Computed values

According to HSE06@PBE, orthorhombic InGa<sub>2</sub>P<sub>2</sub>As (space group Imm2, no. 44) has a computed band gap of 1.50 eV.

According to HSE, ilmenite-type MnNiO<sub>3</sub> has a computed band gap of 3.06 eV. As measured, MnNiO3 (rhombohedral, R-3) has a band gap of 2.2 eV (nanostructure, UV-visible absorption).

According to HSE06@PBE, Ca4Al6O13 (space group I-43m) (-3% biaxial strain in the (001) plane) has a computed band gap of 5.55 eV.

At the vdW-DF level, MoCrS6 (space group Pm) (remark: doubtful: the gap is so narrow that the bands may be crossed or inverted) shows a computed band gap of 0.12 eV.